DFT results

## delafossite CuAlO$_{2}$ [R$\bar{3}$m, No. 166], Cu-site Fe, 25% Fe
r²SCAN results
lattice constant a: 2.840 Å
lattice constant c: 17.06 Å
change in volume per atom: 0.341 %

## Ni$_{2}$AuCu [P4mm, No. 99], (1 1 0) face, 7.7 Å film
r²SCAN results
density of states within about 0.2 eV of the Fermi level: 0.758 states/eV per atom
spin polarisation near the Fermi level: -59.07 %
largest spin moment on one atom: 0.742 μB

## Heusler MnCo$_{2}$Ge, Co-site Ni, 1 in 16
GGA-PBEsol results
lattice constant a: 5.662 Å
mean distance from the doped site to its 8 nearest neighbours: 2.470 Å
change in volume per atom: 0.467 %

## face-centered cubic Au
MACE-MPA-0 (machine-learned potential) results
volume: 18 Å³ per atom
lab value: volume = 16.96 Å³/atom (diffraction)

## MnPt3Cu [Cmcm]
GGA-PBEsol results
remark: not the ground state
density of states within about 0.2 eV of the Fermi level: 0.800 states/eV per atom
spin polarisation near the Fermi level: 43.97 %
shear modulus (Hill average): 85.05 GPa
Young's modulus (Hill average): 226.5 GPa
largest spin moment on one atom: 3.398 μB
Poisson's ratio (Hill average): 0.332

## PbSnS2 [R-3m], neutral S-on-Sn antisite, 32-atom cell
WC results
theoretical widest gap near the Fermi level: 0.279 eV
theoretical gap between filled and empty levels: 0.000 eV
lab value: undoped PbSnS2 (Pnma): optical gap = 1.05 eV

## Sc$_{5}$Ag$_{4}$Zn [P4/mmm, No. 123], (1 1 0) face, 4.8 Å film
GGA-PBEsol results
surface energy: 1.3 J/m²

## NaLiSeO$_{4}$ [I$\bar{4}$, No. 82], (1 0 0) face, 7.9 Å film
HSE06 results
ionization potential: 8.7 eV

## Sc$_{6}$PtSe$_{2}$ [P$\bar{6}$2m, No. 189]
r²SCAN results
volume: 20 Å³ per atom

## CoSb2F12 [P-1], sheet, 1 layer
r²SCAN results
largest spin moment on one atom: 2.711 μB

## La$_{2}$Pd$_{4}$BiSb$_{3}$ [P$\bar{4}$m2, No. 115], Pd-site Au (site 2 of 3), 1 in 16
MACE-MPA-0 (machine-learned potential) results
substitution energy: 0.7 eV

## MgPb$_{2}$SSe$_{2}$ [Imm2, No. 44], (0 1 0) face, 5.9 Å film
HSE06 results
theoretical band gap: 1.7 eV

## Cu$_{4}$TiTe$_{4}$ [I$\bar{4}$2m, No. 121]
GAM results
onset of strong absorption (10 per μm): 1.438 eV
reflectance at 589 nm: 43.16 %
refractive index at 589 nm: 3.398
extinction coefficient at 589 nm: 2.137
refractive index at 193 nm: 1.996
extinction coefficient at 193 nm: 1.989

## Mn$_{2}$PdPtTe$_{8}$ [C2/m, No. 12]
BEEF-vdW results
remark: doubtful: it includes the strain energy of another functional's geometry
formation energy: -0.2 eV per atom

## Ba$_{2}$SrPt$_{7}$B$_{2}$ [C2/m, No. 12]
r²SCAN results
density of states within about 0.4 eV of the Fermi level: 0.233 states/eV per atom

## NiBi$_{2}$F$_{8}$, neutral F monovacancy (next to 1 Ni) in a sheet, 33-atom cell
BEEF-vdW results
remark: doubtful
electron affinity: 5.8 eV

## BaSrS$_{2}$O$_{8}$ [P$\bar{3}$m1, No. 164], Sr-site La, 16.7% La
r²SCAN results
lattice constant a: 5.389 Å
lattice constant c: 8.097 Å
mean distance from the doped site to its 6 nearest neighbours: 2.499 Å
change in volume per atom: 0.014 %

## KTlO2 [R-3m], (11-20) surface, 8.6 Å film
HISS results
ionization potential: 5.8 eV

## Zr4Pt2NiPd [Pm]
LAK results
remark: doubtful: it includes the strain energy of another functional's geometry
formation energy: -0.8 eV per atom

## Sb$_{2}$AsS$_{2}$ [C2/m, No. 12], Sb-site Mo (3-fold site), 1 in 12
rVV10 results
remark: doubtful: the average over energy may be far from the value at the Fermi level itself, and can even change the other way
density of states within about 0.4 eV of the Fermi level: 0.111 states/eV per atom

## CoPd$_{3}$ [P4/mmm, No. 123], (1 1 0) face, 7.6 Å film
LDA results
theoretical band gap: 0.0 eV

## La$_{2}$Zn$_{7}$Ag [Amm2, No. 38]
r²SCAN results
mean distance from Ag to its 5 nearest neighbours: 2.618 Å

## Pt$_{5}$S$_{5}$Se$_{3}$Te$_{2}$ [P3m1, No. 156], neutral antisite Pt on the Se sublattice (site 2 of 3), 45-atom cell
SCAN+rVV10 results
density of states within about 0.4 eV of the Fermi level: 0.256 states/eV per atom

## MgPt4PdSb [P4/mmm], neutral Sb-on-Pt antisite, 28-atom cell
HSE06 results
density of states within about 0.4 eV of the Fermi level: 0.251 states/eV per atom